{"formula": "Sn3Zn3Se4Te2", "sg": "P3m1", "xc": "r2SCAN", "volume [Å³ per atom]": 32.0}
{"formula": "CeFeSi", "sg": "P4/nmm", "case": "+1.5% biaxial strain in the (001) plane", "xc": "PBEsol", "strain normal to the (001) plane [%]": -1.001}
{"formula": "Fe4B3", "sg": "C2/c", "case": "+3% shear strain between [001] and [010]", "xc": "LDA", "net magnetic moment [μB per atom]": 0.95}
{"formula": "Mn3CoNi4", "sg": "P4/mmm", "xc": "PBEsol", "net magnetic moment [μB per atom]": 0.97}
{"formula": "B1 ZnSe", "xc": "WC", "calculated band gap [eV]": 0.00, "observed": "ZnSe (F-43m): band gap = 2.6 eV (300 K)"}
{"formula": "Co3Ga", "sg": "Pm-3m", "case": "+2% biaxial strain in the (001) plane, other dimensions held", "xc": "WC", "calculated band gap [eV]": 0.00}
{"formula": "TiNiCo2", "sg": "P4/mmm", "xc": "mBEEF", "remark": "doubtful", "formation energy [eV per atom]": -0.39}
{"formula": "CdP2", "sg": "Pna21", "case": "at 3 GPa", "xc": "r2SCAN", "volume [Å³ per atom]": 22.4, "observed": "CdP2 (Pna21) at ambient pressure: volume = 23.07 Å³/atom (diffraction)"}
{"formula": "Pd2AuIn", "sg": "P42/mmc", "xc": "SCAN", "calculated band gap [eV]": 0.00}
{"formula": "Bi6S2Te7", "sg": "C2/m", "xc": "r2SCAN+D3(BJ)", "density [g/cm³]": 7.369, "mean distance to the nearest neighbour [Å]": 2.961, "lattice constant a [Å]": 20.88, "lattice constant b [Å]": 4.314, "lattice constant c [Å]": 14.26, "β of the conventional cell [°]": 129.1}
{"formula": "FeB", "sg": "Cmcm", "case": "+1% uniaxial strain along [010]", "xc": "LDA", "calculated band gap [eV]": 0.00, "observed": "unstrained FeB (Pnma): band gap = 0 eV (a metal, no gap)"}
{"formula": "Ta4Mo2C3", "sg": "P3m1", "xc": "PBEsol", "formation energy [eV per atom]": -0.50}
{"formula": "Hf2Zr4CoSn2", "sg": "Amm2", "xc": "r2SCAN", "remark": "without LO-TO splitting", "highest zone-center phonon frequency [cm⁻¹]": 214}
{"formula": "FeAu8", "sg": "I4/mmm", "xc": "PBEsol+SOC", "net magnetic moment [μB per atom]": 0.34}
{"formula": "monoclinic BaBiO3", "sg": "C2/m", "case": "+3% uniaxial strain along [001]", "xc": "PBEsol", "volume [Å³ per atom]": 16.5, "observed": "unstrained BaBiO3 (C2/m): volume = 16.42 Å³/atom (diffraction)"}
{"formula": "Sr2MgCl6", "sg": "C2/m", "xc": "rev-vdW-DF2", "remark": "without LO-TO splitting", "highest zone-center phonon frequency [cm⁻¹]": 399}